Computed values

PBEsol gives Ag2SCl6 in C2/m a volume per atom of 23 A^3/atom. GFN1-xTB (tight binding) predicts that omega-Nb (+1.5% strain applied along the [1$\bar{1}$00] axis) has a strain energy of -0.282 meV atom⁻¹ and a longitudinal stress in uniaxial tension (+) or compression (−) of -0.148 GPa. HSE06 predicts that BaTiP2O8 in P-3m1 has a crystal density of 3.656 g cm⁻³, an average distance from each atom to its closest neighbor of 1.678 Å, an a-axis lattice constant of 5.141 Å, a c-axis lattice parameter of 7.443 Å and an average distance from the Ti site to its 6 nearest neighbors of 1.921 Å. HSE06 predicts that cubic Mn$_{2}$FeIn in No. 216 (remark: not the ground state) has a calculated band-gap energy of 0.0 eV. PBEsol gives tetragonal BaSrTa$_{2}$N$_{2}$O$_{4}$ in No. 107 a volume per atom of 14 A^3/atom. HSE06 gives tetragonal Mo$_{2}$RuNi in No. 123 an elastic constant C$_{13}$ of 207.7 GPa, an elastic constant C$_{33}$ of 462.4 GPa, an elastic constant C$_{44}$ of 175.5 GPa, a Poisson's ratio (Hill) of 0.301, a longitudinal sound speed in the polycrystalline material of 6.600 km/s and a polycrystalline shear wave velocity of 3.521 km/s. r2SCAN gives monoclinic Lu$_{2}$Cu$_{2}$S$_{2}$TeSe in No. 8 (remark: without LO-TO splitting) a highest phonon wavenumber at q = 0 (without LO–TO splitting) of 274 cm⁻¹. PBEsol gives monoclinic BaAs$_{2}$ in No. 11 a volume per atom of 28 A^3/atom. In experiments on BaAs2 (Pc), the volume is 28.99 Å³/atom (diffraction). SevenNet-0 (machine-learned potential) predicts that tetragonal ScZrP$_{2}$ in No. 123 has a volume per atom of 19 A^3/atom. r²SCAN+D3(BJ)-ATM gives tetragonal FrRbK$_{2}$OCl$_{2}$ in No. 107 a calculated E$_{g}$^dir of 1.323 eV. PBEsol predicts that tetragonal CsBe$_{4}$P$_{3}$ in No. 123 (+1% strain applied along the [100] axis) (remark: doubtful) has a static relative permittivity of 16. PBEsol gives orthorhombic Ti$_{5}$Cr in No. 65 (remark: without LO-TO splitting) a highest phonon wavenumber at q = 0 (without LO–TO splitting) of 270 cm⁻¹. r2SCAN predicts that tetragonal TiRuPtAl in No. 99 has an average DOS within approximately ±0.2 eV of the Fermi level of 0.421 states/eV per atom, a Fermi velocity averaged over the Fermi surface of 3.481 10⁵ m/s, a Hill shear modulus of 91.24 GPa, a Young's modulus (Voigt–Reuss–Hill average) of 240.2 GPa, an elastic constant C$_{11}$ of 300.9 GPa and an elastic constant C$_{12}$ of 199.1 GPa. HSE03 gives HfNbW2C4 in Cmmm (on the lattice of HfNbTi2C4) an average DOS within approximately ±0.2 eV of the Fermi level of 0.338 states/eV per atom. rev-vdW-DF2 predicts that cubic Au$_{3}$Ge in No. 221 (remark: doubtful) has a Fermi velocity averaged over the Fermi surface of 8.791 10⁵ m/s. rev-vdW-DF2 gives tetragonal In$_{2}$AsBi in No. 122 a volume per atom of 34 A^3/atom. MACE-MPA-0 (machine-learned potential) gives orthorhombic Ca$_{2}$ScN$_{3}$ in No. 71 a softest optical mode frequency at q = 0 (negative if unstable) of 114.3 cm⁻¹. PBEsol gives rhombohedral TiTaW$_{2}$Mo$_{4}$ in No. 166 an elastic constant C$_{33}$ of 380.0 GPa, an elastic constant C$_{44}$ of 120.0 GPa, a Poisson's ratio (Hill) of 0.323, a longitudinal sound speed in the polycrystalline material of 5.545 km/s, a polycrystalline shear wave velocity of 2.834 km/s and a θ$_{D}$ from the mean sound velocity of 378.1 K. HSE06 predicts that orthorhombic BaSrRu$_{4}$P$_{4}$ in No. 65 has a volume per atom of 19 A^3/atom. LDA predicts that MnPt2Ni2 in C2/m (remark: not the ground state) has an average DOS within approximately ±0.2 eV of the Fermi level of 1.580 states/eV per atom, a spin polarization near the Fermi level of -3.62 % and a maximum site-projected spin moment of 3.243 μ_B. TM predicts that rhombohedral Y$_{2}$Al$_{2}$Se in No. 166 has a volume per atom of 23 A^3/atom. r²SCAN+D3(BJ)-ATM gives triclinic Rb$_{2}$Sb$_{2}$STe$_{3}$ in No. 1 a m$_{e}$* of 0.71 mₑ. PBEsol predicts that triclinic Ba$_{4}$SnGe$_{3}$O$_{12}$ in No. 1 has an E$_{form}$ of -2.3 eV atom⁻¹. vdW-DF-cx gives rhombohedral KBrCl$_{2}$ in No. 166 a θ$_{D}$ from the mean sound velocity of 156.6 K.